Relaxed structures from a DFT study of interstitial Cr in MoSe2 (P63/mmc)

They can include metastable forms and reference structures, such as a clean host or a free molecule. Learned potentials proposed many of the starting structures, and made any amorphous part.

A periodic cell (CrMo38Se76, charge -1, atomic moments summing to 2.5 μB), relaxed in r2SCAN+rVV10 with forces of up to 0.11 eV/Å left:
115
Lattice="-11.5687 -8.5875 0 -13.2214 5.725 0 -6.6107 0 -13.0926" pbc="T T T"
Cr -28.108 -0.99 -12.596
Se -16.683 -7.722 -11.437
Se -24.779 -4.793 -11.416
Se -21.487 -4.769 -11.418
Se -18.191 -4.759 -11.421
Se -14.87 -4.631 -11.425
Se -26.296 -1.99 -11.428
Se -23.115 -1.906 -11.411
Se -19.83 -1.905 -11.416
Se -16.536 -1.89 -11.416
Se -13.203 -1.89 -11.416
Se -9.91 -1.907 -11.416
Se -14.871 0.949 -11.419
Se -24.777 0.959 -11.419
Se -21.482 0.953 -11.417
Se -18.18 0.955 -11.42
Se -11.565 0.956 -11.421
Se -8.282 0.958 -11.411
Se -19.837 3.797 -11.413
Se -16.525 3.796 -11.422
Mo -14.856 -6.664 -9.797
Mo -23.138 -3.817 -9.754
Mo -19.832 -3.815 -9.756
Mo -14.87 -0.955 -9.758
Mo -8.262 -0.954 -9.754
Mo -18.179 -0.944 -9.754
Mo -11.561 -0.945 -9.752
Mo -23.133 1.908 -9.754
Mo -19.834 1.904 -9.75
Mo -16.525 1.905 -9.757
Mo -13.214 1.902 -9.753
Mo -9.922 1.91 -9.751
Mo -18.218 -6.644 -9.741
Mo -26.446 -3.871 -9.74
Mo -16.564 -3.796 -9.743
Mo -13.187 -3.796 -9.744
Mo -21.478 -0.953 -9.75
Mo -24.756 -0.933 -9.741
Mo -18.169 4.717 -9.737
Se -16.508 -7.624 -8.128
Se -21.484 -4.769 -8.095
Se -18.189 -4.758 -8.08
Se -14.875 -4.778 -8.117
Se -11.559 -4.763 -8.081
Se -26.452 -1.911 -8.121
Se -23.129 -1.912 -8.087
Se -19.829 -1.907 -8.093
Se -16.527 -1.897 -8.092
Se -13.213 -1.899 -8.089
Se -9.912 -1.908 -8.096
Se -14.872 0.95 -8.097
Se -21.483 0.954 -8.089
Se -18.177 0.954 -8.093
Se -11.566 0.955 -8.088
Se -8.269 0.955 -8.087
Se -19.835 3.809 -8.085
Se -16.524 3.794 -8.076
Se -13.216 3.803 -8.085
Se -11.603 -6.673 -4.991
Se -23.148 -3.853 -4.99
Se -19.817 -3.85 -4.988
Se -9.94 -3.786 -4.992
Se -21.481 -0.951 -5.006
Se -18.137 -0.947 -4.994
Se -19.801 1.939 -4.994
Se -18.17 -6.689 -4.943
Se -14.88 -6.678 -4.944
Se -16.517 -3.823 -4.944
Se -13.229 -3.81 -4.944
Se -14.861 -0.955 -4.94
Se -11.574 -0.945 -4.938
Se -8.262 -0.945 -4.944
Se -4.95 -0.945 -4.942
Se -16.514 1.91 -4.944
Se -13.226 1.899 -4.938
Se -9.917 1.899 -4.943
Se -14.88 4.766 -4.949
Mo -8.258 -4.711 -3.372
Mo -23.181 -1.938 -3.37
Mo -19.777 -1.93 -3.369
Mo -13.223 -7.633 -3.294
Mo -21.486 -4.765 -3.31
Mo -18.178 -4.779 -3.292
Mo -14.871 -4.776 -3.279
Mo -11.559 -4.776 -3.31
Mo -16.521 -1.905 -3.292
Mo -13.218 -1.908 -3.276
Mo -9.918 -1.907 -3.292
Mo -6.605 -1.908 -3.295
Mo -18.185 0.945 -3.31
Mo -14.874 0.947 -3.276
Mo -11.569 0.956 -3.275
Mo -8.259 0.957 -3.28
Mo -4.952 0.955 -3.275
Mo -16.526 3.816 -3.282
Mo -13.221 3.814 -3.292
Se -21.479 -0.944 -1.838
Se -11.55 -6.687 -1.656
Se -23.135 -3.8 -1.654
Se -19.83 -3.799 -1.656
Se -9.9 -3.827 -1.655
Se -6.623 -3.826 -1.653
Se -14.866 -6.681 -1.615
Se -16.529 -3.816 -1.626
Se -13.206 -3.826 -1.625
Se -18.191 -0.962 -1.649
Se -14.875 -0.96 -1.614
Se -11.561 -0.953 -1.615
Se -8.261 -0.957 -1.625
Se -4.96 -0.958 -1.62
Se -16.541 1.9 -1.626
Se -13.225 1.914 -1.617
Se -9.914 1.925 -1.624
Se -6.608 1.912 -1.616
Se -14.871 4.771 -1.622

A periodic cell (CrMo38Se76, charge +2, atomic moments summing to 3.5 μB), relaxed in r2SCAN+rVV10:
115
Lattice="-11.5687 -8.5875 0 -13.2214 5.725 0 -6.6107 0 -13.0926" pbc="T T T"
Se -24.791 -4.761 -11.456
Se -21.491 -4.755 -11.456
Se -18.171 -4.761 -11.451
Se -14.855 -4.754 -11.452
Se -26.421 -1.896 -11.451
Se -23.134 -1.904 -11.462
Se -19.827 -1.913 -11.463
Se -16.515 -1.912 -11.46
Se -13.214 -1.896 -11.459
Se -9.92 -1.9 -11.456
Se -21.488 0.943 -11.467
Se -18.167 0.941 -11.466
Se -24.78 0.962 -11.458
Se -14.876 0.96 -11.46
Se -11.584 0.967 -11.455
Se -16.514 3.825 -11.454
Se -16.49 -7.594 -11.421
Se -8.28 0.991 -11.425
Se -19.824 3.83 -11.439
Mo -18.172 -6.656 -9.773
Mo -14.837 -6.655 -9.78
Mo -26.438 -3.806 -9.792
Mo -23.137 -3.806 -9.797
Mo -19.829 -3.815 -9.795
Mo -16.516 -3.813 -9.793
Mo -13.209 -3.802 -9.797
Mo -21.479 -0.954 -9.805
Mo -18.172 -0.957 -9.806
Mo -24.775 -0.946 -9.796
Mo -14.87 -0.947 -9.8
Mo -11.565 -0.941 -9.795
Mo -8.274 -0.947 -9.785
Mo -23.127 1.916 -9.801
Mo -19.828 1.89 -9.814
Mo -16.529 1.914 -9.8
Mo -13.228 1.917 -9.797
Mo -9.941 1.931 -9.787
Mo -18.157 4.78 -9.782
Se -16.507 -7.619 -8.127
Se -21.49 -4.758 -8.131
Se -18.173 -4.755 -8.126
Se -14.854 -4.752 -8.128
Se -11.555 -4.76 -8.139
Se -26.42 -1.899 -8.127
Se -23.126 -1.9 -8.137
Se -19.826 -1.904 -8.142
Se -16.52 -1.902 -8.139
Se -13.217 -1.896 -8.137
Se -9.916 -1.904 -8.133
Se -21.472 0.954 -8.145
Se -18.182 0.951 -8.146
Se -14.878 0.959 -8.139
Se -11.579 0.965 -8.131
Se -8.272 0.968 -8.132
Se -19.827 3.81 -8.148
Se -16.518 3.818 -8.131
Se -13.218 3.825 -8.136
Se -18.183 -6.687 -4.957
Se -14.883 -6.681 -4.961
Se -23.128 -3.83 -4.961
Se -19.822 -3.827 -4.962
Se -16.523 -3.821 -4.953
Se -21.485 -0.959 -4.96
Se -18.184 -0.967 -4.956
Se -14.88 -0.961 -4.953
Se -11.575 -0.958 -4.95
Se -8.274 -0.962 -4.956
Se -4.981 -0.964 -4.966
Se -19.846 1.898 -4.954
Se -16.547 1.89 -4.965
Se -13.228 1.893 -4.967
Se -9.911 1.896 -4.961
Se -14.894 4.757 -4.965
Se -11.573 -6.672 -4.945
Se -13.218 -3.813 -4.947
Se -9.928 -3.817 -4.948
Mo -13.243 -7.642 -3.311
Mo -21.46 -4.793 -3.305
Mo -18.173 -4.78 -3.296
Mo -14.872 -4.776 -3.292
Mo -11.573 -4.753 -3.279
Mo -8.274 -4.778 -3.292
Mo -23.127 -1.916 -3.308
Mo -19.835 -1.921 -3.298
Mo -16.531 -1.915 -3.293
Mo -13.229 -1.905 -3.287
Mo -9.921 -1.908 -3.288
Mo -6.626 -1.917 -3.296
Mo -18.192 0.94 -3.296
Mo -8.264 0.943 -3.295
Mo -4.963 0.944 -3.3
Mo -14.884 0.95 -3.3
Mo -11.571 0.953 -3.297
Mo -16.563 3.793 -3.312
Mo -13.229 3.794 -3.32
Se -11.577 -6.693 -1.654
Se -23.121 -3.853 -1.668
Se -14.911 4.732 -1.672
Se -14.886 -6.687 -1.639
Se -19.817 -3.829 -1.638
Se -16.525 -3.822 -1.632
Se -13.234 -3.804 -1.627
Se -9.913 -3.806 -1.626
Se -6.62 -3.825 -1.634
Se -21.481 -0.962 -1.637
Se -18.187 -0.966 -1.634
Se -14.886 -0.951 -1.632
Se -8.267 -0.958 -1.63
Se -4.979 -0.967 -1.642
Se -11.574 -0.949 -1.629
Se -16.546 1.891 -1.641
Se -13.23 1.898 -1.642
Se -9.91 1.893 -1.637
Se -6.61 1.898 -1.636
Cr -0.001 0 0

A periodic cell (CrMo38Se76, charge +1, atomic moments summing to 4.3 μB), relaxed in r2SCAN+rVV10:
115
Lattice="-11.5687 -8.5875 0 -13.2214 5.725 0 -6.6107 0 -13.0926" pbc="T T T"
Se -23.138 -1.906 -11.453
Se -19.832 -1.913 -11.45
Se -16.524 -1.912 -11.454
Se -13.217 -1.9 -11.454
Se -14.881 0.959 -11.454
Se -16.493 -7.612 -11.416
Se -24.796 -4.764 -11.449
Se -21.495 -4.761 -11.446
Se -18.178 -4.767 -11.448
Se -14.861 -4.76 -11.447
Se -26.431 -1.9 -11.446
Se -9.917 -1.905 -11.448
Se -21.486 0.943 -11.446
Se -18.178 0.942 -11.447
Se -24.784 0.96 -11.449
Se -11.582 0.964 -11.447
Se -8.295 0.976 -11.416
Se -19.832 3.78 -11.417
Se -16.526 3.818 -11.447
Mo -18.178 -6.663 -9.772
Mo -14.845 -6.659 -9.77
Mo -26.445 -3.81 -9.787
Mo -23.142 -3.808 -9.788
Mo -19.833 -3.818 -9.788
Mo -16.522 -3.816 -9.789
Mo -13.215 -3.805 -9.79
Mo -21.487 -0.959 -9.789
Mo -18.175 -0.961 -9.791
Mo -14.874 -0.951 -9.795
Mo -8.274 -0.957 -9.772
Mo -24.783 -0.949 -9.788
Mo -11.568 -0.945 -9.79
Mo -23.133 1.912 -9.788
Mo -19.832 1.877 -9.771
Mo -16.532 1.909 -9.789
Mo -13.231 1.913 -9.79
Mo -9.944 1.928 -9.771
Mo -18.169 4.767 -9.772
Se -16.515 -7.624 -8.123
Se -21.493 -4.757 -8.121
Se -18.176 -4.761 -8.124
Se -14.862 -4.754 -8.122
Se -11.565 -4.763 -8.131
Se -26.427 -1.903 -8.121
Se -23.137 -1.905 -8.127
Se -19.83 -1.91 -8.132
Se -16.521 -1.909 -8.133
Se -13.22 -1.898 -8.133
Se -9.921 -1.906 -8.124
Se -21.49 0.943 -8.122
Se -18.173 0.94 -8.123
Se -14.879 0.955 -8.133
Se -11.585 0.961 -8.123
Se -8.273 0.963 -8.124
Se -19.832 3.806 -8.124
Se -16.522 3.815 -8.123
Se -13.225 3.821 -8.13
Se -18.176 -6.684 -4.962
Se -14.878 -6.677 -4.969
Se -11.569 -6.669 -4.969
Se -23.127 -3.826 -4.969
Se -19.816 -3.823 -4.97
Se -16.522 -3.817 -4.96
Se -13.227 -3.803 -4.97
Se -9.911 -3.806 -4.97
Se -21.479 -0.956 -4.968
Se -18.181 -0.964 -4.96
Se -14.88 -0.954 -4.96
Se -11.57 -0.953 -4.961
Se -8.264 -0.957 -4.966
Se -4.973 -0.959 -4.972
Se -19.836 1.901 -4.962
Se -16.538 1.892 -4.97
Se -13.224 1.899 -4.969
Se -9.908 1.895 -4.971
Se -14.886 4.762 -4.969
Mo -13.232 -7.629 -3.321
Mo -21.457 -4.79 -3.321
Mo -18.17 -4.776 -3.302
Mo -14.869 -4.771 -3.304
Mo -8.268 -4.774 -3.305
Mo -11.569 -4.74 -3.322
Mo -23.127 -1.905 -3.32
Mo -19.833 -1.917 -3.303
Mo -16.527 -1.911 -3.298
Mo -13.226 -1.902 -3.301
Mo -9.914 -1.904 -3.303
Mo -6.618 -1.913 -3.304
Mo -18.185 0.943 -3.302
Mo -8.259 0.946 -3.304
Mo -4.956 0.948 -3.305
Mo -14.879 0.954 -3.303
Mo -11.567 0.955 -3.305
Mo -16.556 3.797 -3.322
Mo -13.222 3.801 -3.321
Se -11.569 -6.644 -1.676
Se -23.106 -3.838 -1.676
Se -14.907 4.75 -1.677
Se -14.874 -6.681 -1.646
Se -19.819 -3.827 -1.645
Se -16.52 -3.821 -1.639
Se -13.222 -3.804 -1.645
Se -9.915 -3.806 -1.646
Se -6.617 -3.822 -1.643
Se -21.484 -0.958 -1.645
Se -18.184 -0.963 -1.639
Se -14.877 -0.95 -1.638
Se -8.263 -0.956 -1.64
Se -4.97 -0.962 -1.647
Se -11.568 -0.949 -1.642
Se -16.54 1.898 -1.646
Se -13.223 1.905 -1.645
Se -9.906 1.898 -1.646
Se -6.605 1.901 -1.643
Cr 0 0 0.001

A periodic cell (CrMo18Se36, charge +2, atomic moments summing to 3.3 μB), relaxed in r2SCAN+rVV10:
55
Lattice="9.916 0 0 4.958 8.5875 0 0 0 13.0926" pbc="T T T"
Cr 9.916 1.902 0.402
Se 8.257 6.662 1.649
Se 1.741 0.881 1.69
Se 4.953 0.939 1.66
Se 8.166 0.884 1.69
Se 3.305 3.802 1.653
Se 6.602 3.803 1.651
Se 9.91 3.914 1.692
Se 4.953 6.657 1.651
Se 11.566 6.662 1.657
Mo 3.317 1.9 3.323
Mo 6.579 1.9 3.324
Mo 9.905 1.886 3.297
Mo 4.949 4.75 3.303
Mo 8.228 4.766 3.323
Mo 11.583 4.762 3.323
Mo 6.601 7.584 3.323
Mo 9.904 7.61 3.315
Mo 13.212 7.587 3.323
Se 1.643 0.935 4.96
Se 4.95 0.932 4.982
Se 8.26 0.937 4.96
Se 3.311 3.806 4.98
Se 6.595 3.806 4.981
Se 9.909 3.799 4.957
Se 4.952 6.651 4.981
Se 8.259 6.663 4.984
Se 11.559 6.662 4.983
Se 3.337 1.917 8.027
Se 6.598 1.913 8.029
Se 9.926 1.909 8.024
Se 8.253 4.783 8.027
Se 11.597 4.784 8.027
Se 6.623 7.609 8.025
Se 13.223 7.611 8.027
Se 4.969 4.772 8.061
Se 9.923 7.631 8.056
Mo 1.712 0.928 9.654
Mo 8.231 0.932 9.655
Mo 4.969 0.963 9.704
Mo 3.312 3.817 9.705
Mo 6.63 3.814 9.704
Mo 9.928 3.875 9.656
Mo 4.969 6.694 9.704
Mo 8.268 6.677 9.703
Mo 11.586 6.678 9.704
Se 9.927 1.908 11.15
Se 3.31 1.9 11.354
Se 6.62 1.898 11.354
Se 4.967 4.772 11.359
Se 8.276 4.773 11.358
Se 11.569 4.772 11.355
Se 6.623 7.636 11.356
Se 9.921 7.63 11.361
Se 13.221 7.638 11.354

A periodic cell (CrMo18Se36, charge +2, net moment 4 μB), relaxed in HSE06:
55
Lattice="9.916 0 0 4.958 8.5875 0 0 0 13.0926" pbc="T T T"
Se 1.689 0.983 1.71
Se 4.952 0.955 1.668
Se 8.264 0.969 1.687
Se 3.3 3.815 1.665
Se 6.609 3.818 1.652
Se 9.915 3.823 1.67
Se 4.965 6.689 1.684
Se 8.266 6.681 1.67
Se 11.559 6.678 1.67
Mo 3.325 1.921 3.316
Mo 6.592 1.915 3.293
Mo 9.918 1.921 3.323
Mo 4.954 4.756 3.288
Mo 8.251 4.766 3.301
Mo 11.565 4.769 3.306
Mo 6.621 7.634 3.321
Mo 9.911 7.633 3.307
Mo 13.205 7.628 3.312
Se 4.968 0.958 4.948
Se 8.252 0.961 4.937
Se 3.314 3.829 4.945
Se 6.598 3.814 4.935
Se 9.91 3.826 4.946
Se 4.956 6.672 4.934
Se 8.265 6.674 4.946
Se 11.565 6.679 4.945
Se 1.664 0.964 4.951
Se 3.308 1.909 8.141
Se 6.608 1.914 8.14
Se 4.963 4.761 8.14
Se 11.56 4.759 8.141
Se 6.621 7.627 8.149
Se 9.905 7.629 8.139
Se 13.21 7.624 8.135
Se 9.918 1.916 8.152
Se 8.276 4.773 8.152
Mo 1.668 0.959 9.774
Mo 4.963 0.955 9.779
Mo 8.252 0.954 9.765
Mo 3.309 3.819 9.78
Mo 6.622 3.822 9.785
Mo 9.92 3.831 9.798
Mo 4.956 6.666 9.763
Mo 8.281 6.672 9.793
Mo 11.549 6.666 9.77
Se 3.314 1.91 11.416
Se 6.608 1.906 11.416
Se 9.909 1.898 11.402
Se 4.958 4.765 11.416
Se 8.264 4.769 11.434
Se 11.574 4.772 11.421
Se 6.609 7.618 11.399
Se 9.922 7.632 11.418
Se 13.184 7.604 11.376
Cr -0.001 0 13.09

A periodic cell (CrMo18Se36, charge +1, net moment 5 μB), relaxed in HSE06:
55
Lattice="9.916 0 0 4.958 8.5875 0 0 0 13.0926" pbc="T T T"
Se 1.677 0.973 1.713
Se 4.959 0.965 1.694
Se 8.238 0.977 1.713
Se 3.311 3.82 1.693
Se 6.609 3.82 1.692
Se 9.917 3.825 1.687
Se 4.961 6.65 1.713
Se 8.267 6.683 1.687
Se 11.568 6.683 1.686
Mo 3.316 1.918 3.337
Mo 6.592 1.919 3.34
Mo 9.912 1.919 3.334
Mo 4.955 4.752 3.34
Mo 8.259 4.772 3.324
Mo 11.568 4.772 3.323
Mo 6.616 7.629 3.334
Mo 9.914 7.636 3.323
Mo 13.211 7.63 3.332
Se 1.656 0.96 4.962
Se 4.958 0.957 4.971
Se 8.261 0.96 4.963
Se 3.303 3.821 4.972
Se 6.616 3.823 4.974
Se 9.917 3.825 4.961
Se 4.958 6.679 4.963
Se 8.268 6.682 4.961
Se 11.567 6.683 4.96
Se 3.307 1.905 8.126
Se 6.605 1.905 8.125
Se 9.915 1.909 8.123
Se 4.956 4.762 8.125
Se 8.258 4.765 8.113
Se 11.57 4.767 8.114
Se 6.613 7.628 8.123
Se 9.916 7.631 8.115
Se 13.217 7.628 8.124
Mo 9.918 3.835 9.746
Mo 8.281 6.669 9.747
Mo 11.557 6.67 9.749
Mo 1.663 0.958 9.754
Mo 4.96 0.951 9.763
Mo 8.258 0.959 9.752
Mo 3.306 3.816 9.763
Mo 6.614 3.816 9.762
Mo 4.961 6.668 9.752
Se 3.306 1.904 11.4
Se 6.607 1.904 11.399
Se 9.912 1.937 11.373
Se 4.957 4.762 11.399
Se 8.265 4.767 11.394
Se 11.563 4.768 11.393
Se 6.635 7.611 11.373
Se 9.914 7.622 11.392
Se 13.197 7.614 11.373
Cr 0 0 13.091

A periodic cell (CrMo18Se36, net moment 4 μB), relaxed in HSE06:
55
Lattice="9.916 0 0 4.958 8.5875 0 0 0 13.0926" pbc="T T T"
Se 1.671 0.974 1.709
Se 4.96 0.967 1.683
Se 8.245 0.979 1.71
Se 3.313 3.817 1.689
Se 6.606 3.82 1.685
Se 9.914 3.828 1.676
Se 4.959 6.645 1.704
Se 8.266 6.68 1.683
Se 11.562 6.682 1.681
Mo 3.327 1.919 3.336
Mo 6.59 1.923 3.336
Mo 9.914 1.939 3.333
Mo 4.959 4.753 3.338
Mo 8.261 4.766 3.32
Mo 11.564 4.766 3.319
Mo 6.609 7.623 3.328
Mo 9.909 7.645 3.318
Mo 13.207 7.62 3.328
Se 1.654 0.958 4.96
Se 4.963 0.957 4.973
Se 8.267 0.958 4.959
Se 3.307 3.82 4.97
Se 6.617 3.823 4.974
Se 9.918 3.833 4.964
Se 4.96 6.679 4.964
Se 8.269 6.68 4.956
Se 11.564 6.681 4.956
Se 3.31 1.907 8.13
Se 6.604 1.908 8.13
Se 9.914 1.908 8.121
Se 4.956 4.755 8.123
Se 8.257 4.765 8.113
Se 11.566 4.767 8.116
Se 6.607 7.629 8.126
Se 9.911 7.63 8.113
Se 13.219 7.629 8.126
Mo 9.915 3.833 9.748
Mo 11.547 6.669 9.75
Mo 4.964 0.942 9.768
Mo 1.666 0.967 9.758
Mo 8.264 0.965 9.758
Mo 3.309 3.822 9.767
Mo 6.612 3.821 9.766
Mo 4.96 6.65 9.753
Mo 8.283 6.665 9.75
Se 3.312 1.906 11.405
Se 6.607 1.907 11.403
Se 9.915 1.942 11.383
Se 4.96 4.76 11.41
Se 8.268 4.768 11.401
Se 11.56 4.771 11.397
Se 6.628 7.61 11.376
Se 9.913 7.621 11.403
Se 13.203 7.614 11.377
Cr 14.872 8.586 13.091

A periodic cell (CrMo18Se36, charge -1, net moment 3 μB), relaxed in HSE06 with forces of up to 0.22 eV/Å left:
55
Lattice="9.916 0 0 4.958 8.5875 0 0 0 13.0926" pbc="T T T"
Cr 3.288 1.92 0.441
Se 1.538 0.865 1.749
Se 5.063 0.883 1.743
Se 8.26 0.962 1.74
Se 6.616 3.821 1.734
Se 9.919 3.817 1.728
Se 3.317 3.994 1.714
Se 8.266 6.649 1.725
Se 4.956 6.688 1.72
Se 11.567 6.684 1.729
Mo 3.298 1.996 3.294
Mo 6.622 1.926 3.378
Mo 9.89 1.923 3.379
Mo 4.98 4.803 3.378
Mo 8.267 4.757 3.365
Mo 11.552 4.791 3.372
Mo 6.604 7.538 3.385
Mo 9.905 7.56 3.378
Mo 13.217 7.626 3.369
Se 1.698 0.952 4.952
Se 4.911 0.958 4.957
Se 8.259 0.955 5.01
Se 3.311 3.829 4.988
Se 6.618 3.821 5.01
Se 9.921 3.817 5.01
Se 8.27 6.647 5.019
Se 4.947 6.683 5.032
Se 11.57 6.68 5.016
Se 3.304 1.873 8.116
Se 6.651 1.937 8.068
Se 9.864 1.932 8.056
Se 4.973 4.784 8.099
Se 8.268 4.768 8.125
Se 11.552 4.777 8.099
Se 6.615 7.613 8.107
Se 9.924 7.601 8.1
Se 13.222 7.641 8.132
Mo 5.091 0.94 9.701
Mo 1.515 0.967 9.7
Mo 8.265 0.988 9.749
Mo 6.617 3.818 9.749
Mo 9.92 3.803 9.748
Mo 3.307 3.862 9.701
Mo 4.963 6.681 9.749
Mo 11.574 6.675 9.749
Mo 8.279 6.663 9.75
Se 3.304 1.862 11.167
Se 6.619 1.918 11.405
Se 9.896 1.915 11.417
Se 4.945 4.766 11.373
Se 8.268 4.765 11.385
Se 11.578 4.759 11.374
Se 6.612 7.643 11.37
Se 9.927 7.63 11.378
Se 13.222 7.64 11.376

A periodic cell (CrMo18Se36, charge -2), relaxed in HSE06:
55
Lattice="9.916 0 0 4.958 8.5875 0 0 0 13.0926" pbc="T T T"
Cr 3.276 1.895 0.585
Se 1.492 0.87 1.562
Se 5.063 0.932 1.591
Se 3.33 3.918 1.599
Se 8.252 0.965 1.695
Se 6.616 3.819 1.682
Se 9.91 3.819 1.669
Se 4.958 6.667 1.691
Se 8.261 6.671 1.668
Se 11.573 6.682 1.682
Mo 3.307 1.909 3.257
Mo 6.625 1.936 3.345
Mo 9.89 1.927 3.33
Mo 4.99 4.771 3.341
Mo 8.264 4.768 3.314
Mo 11.549 4.769 3.312
Mo 6.613 7.6 3.329
Mo 9.902 7.614 3.312
Mo 13.218 7.629 3.314
Se 1.684 0.972 4.915
Se 4.93 0.963 4.923
Se 3.301 3.79 4.922
Se 11.563 6.679 4.945
Se 8.271 0.952 4.967
Se 6.632 3.828 4.977
Se 9.917 3.824 4.956
Se 4.963 6.687 4.965
Se 8.271 6.678 4.952
Se 6.624 1.92 8.143
Se 9.903 1.915 8.141
Se 4.977 4.774 8.146
Se 11.554 4.776 8.145
Se 6.609 7.618 8.141
Se 9.918 7.616 8.142
Se 3.306 1.909 8.156
Se 8.269 4.772 8.17
Se 13.22 7.632 8.162
Mo 1.628 0.94 9.762
Mo 4.987 0.935 9.762
Mo 8.266 0.965 9.792
Mo 6.618 3.817 9.796
Mo 9.929 3.811 9.798
Mo 3.306 3.852 9.765
Mo 4.969 6.679 9.791
Mo 8.265 6.694 9.796
Mo 11.562 6.676 9.787
Se 3.294 1.901 11.419
Se 6.598 1.9 11.428
Se 9.93 1.896 11.432
Se 4.949 4.765 11.426
Se 8.27 4.774 11.433
Se 11.582 4.766 11.432
Se 6.608 7.649 11.431
Se 9.919 7.646 11.43
Se 13.22 7.633 11.426

A periodic cell (CrMo18Se36, charge -2, net moment 2 μB), relaxed in HSE06 with forces of up to 0.36 eV/Å left:
55
Lattice="9.916 0 0 4.958 8.5875 0 0 0 13.0926" pbc="T T T"
Cr 3.253 1.909 0.428
Se 1.505 0.854 1.726
Se 8.278 0.941 1.709
Se 9.927 3.814 1.744
Se 3.325 3.982 1.713
Se 4.959 6.678 1.729
Se 11.592 6.685 1.726
Se 5.016 0.939 1.808
Se 6.62 3.812 1.755
Se 8.274 6.673 1.754
Mo 3.14 1.982 3.318
Mo 6.724 1.888 3.396
Mo 9.884 1.894 3.387
Mo 4.98 4.82 3.392
Mo 8.278 4.761 3.373
Mo 11.571 4.795 3.379
Mo 9.965 7.55 3.396
Mo 6.579 7.583 3.394
Mo 13.238 7.633 3.376
Se 4.893 0.993 4.927
Se 1.633 0.93 5.01
Se 3.315 3.837 4.998
Se 6.627 3.817 5.013
Se 9.924 3.816 5.007
Se 4.951 6.682 5.042
Se 8.268 6.664 5.01
Se 11.604 6.676 5.036
Se 8.289 0.93 5.061
Se 3.342 1.929 8.104
Se 6.635 1.926 8.088
Se 9.902 1.906 8.084
Se 4.991 4.791 8.087
Se 8.272 4.771 8.108
Se 11.517 4.787 8.059
Se 6.607 7.622 8.084
Se 9.909 7.573 8.051
Se 13.205 7.624 8.124
Mo 5.036 0.844 9.686
Mo 1.627 0.94 9.691
Mo 8.269 0.963 9.739
Mo 6.628 3.834 9.738
Mo 9.928 3.809 9.739
Mo 3.267 3.943 9.686
Mo 4.972 6.683 9.739
Mo 8.27 6.691 9.736
Mo 11.526 6.654 9.737
Se 3.354 1.936 11.179
Se 6.602 1.904 11.362
Se 9.935 1.889 11.368
Se 4.957 4.775 11.365
Se 8.271 4.773 11.378
Se 11.55 4.767 11.391
Se 9.906 7.612 11.394
Se 13.206 7.623 11.363
Se 6.612 7.656 11.365

A periodic cell (CrMo18Se36, charge -4), relaxed in HSE06 with forces of up to 0.17 eV/Å left:
55
Lattice="9.916 0 0 4.958 8.5875 0 0 0 13.0926" pbc="T T T"
Cr 3.286 1.905 0.558
Se 1.557 0.904 1.557
Se 5.03 0.929 1.583
Se 3.32 3.892 1.586
Se 8.262 0.986 1.721
Se 6.614 3.818 1.663
Se 9.924 3.815 1.669
Se 4.979 6.667 1.715
Se 8.266 6.684 1.675
Se 11.557 6.67 1.713
Mo 3.305 1.909 3.29
Mo 6.601 1.962 3.348
Mo 4.997 4.741 3.345
Mo 8.26 4.765 3.32
Mo 13.213 7.623 3.31
Mo 9.908 1.954 3.356
Mo 11.533 4.753 3.35
Mo 6.641 7.602 3.355
Mo 9.883 7.604 3.35
Se 1.679 0.97 4.943
Se 4.933 0.962 4.944
Se 3.303 3.793 4.946
Se 8.256 0.947 4.96
Se 6.63 3.828 4.991
Se 9.902 3.827 4.984
Se 4.951 6.678 4.96
Se 8.264 6.663 4.979
Se 11.577 6.683 4.959
Se 3.307 1.908 8.14
Se 6.626 1.925 8.127
Se 9.896 1.915 8.12
Se 4.985 4.772 8.133
Se 11.546 4.779 8.127
Se 6.604 7.614 8.121
Se 9.919 7.606 8.122
Se 8.273 4.775 8.165
Se 13.219 7.634 8.151
Mo 1.614 0.932 9.736
Mo 5 0.918 9.737
Mo 3.301 3.866 9.741
Mo 8.263 0.97 9.781
Mo 6.624 3.817 9.788
Mo 9.935 3.8 9.788
Mo 4.97 6.678 9.779
Mo 8.262 6.708 9.785
Mo 11.558 6.674 9.772
Se 3.302 1.902 11.426
Se 6.584 1.902 11.422
Se 9.939 1.889 11.431
Se 4.946 4.756 11.416
Se 8.275 4.779 11.421
Se 11.587 4.764 11.424
Se 9.92 7.649 11.424
Se 13.218 7.634 11.419
Se 6.605 7.662 11.427

A periodic cell (CrMo18Se36, charge -4), relaxed in HSE06 with forces of up to 0.17 eV/Å left:
55
Lattice="9.916 0 0 4.958 8.5875 0 0 0 13.0926" pbc="T T T"
Cr 3.285 1.852 0.447
Se 3.319 3.943 1.708
Se 6.626 3.87 1.673
Se 9.915 3.859 1.676
Se 4.962 6.666 1.704
Se 8.265 6.654 1.669
Se 11.569 6.663 1.705
Se 1.507 0.865 1.772
Se 5.091 0.876 1.77
Se 8.249 0.949 1.766
Mo 3.291 1.968 3.301
Mo 6.63 2.07 3.372
Mo 9.871 2.053 3.372
Mo 5.003 4.795 3.363
Mo 8.27 4.793 3.35
Mo 11.54 4.787 3.359
Mo 6.639 7.481 3.371
Mo 9.878 7.485 3.366
Mo 13.22 7.534 3.352
Se 1.649 0.939 4.924
Se 4.951 0.94 4.921
Se 8.248 0.93 4.962
Se 3.313 3.813 4.965
Se 6.632 3.879 5.043
Se 9.91 3.867 5.036
Se 8.267 6.647 5.044
Se 4.947 6.667 5.015
Se 11.58 6.664 5.007
Se 3.315 1.948 8.148
Se 6.626 1.918 8.119
Se 9.917 1.92 8.123
Se 5.004 4.788 8.096
Se 8.266 4.772 8.125
Se 11.513 4.808 8.084
Se 6.609 7.58 8.07
Se 9.906 7.578 8.074
Se 13.218 7.625 8.146
Mo 1.625 0.833 9.71
Mo 5.019 0.833 9.712
Mo 3.287 4.016 9.717
Mo 8.269 0.955 9.758
Mo 6.635 3.845 9.762
Mo 9.914 3.861 9.762
Mo 4.99 6.668 9.758
Mo 8.259 6.675 9.757
Mo 11.531 6.67 9.757
Se 3.315 1.955 11.17
Se 6.598 1.899 11.374
Se 9.945 1.9 11.371
Se 4.976 4.777 11.405
Se 8.265 4.777 11.407
Se 11.541 4.797 11.417
Se 6.613 7.618 11.421
Se 9.903 7.614 11.418
Se 13.218 7.626 11.379
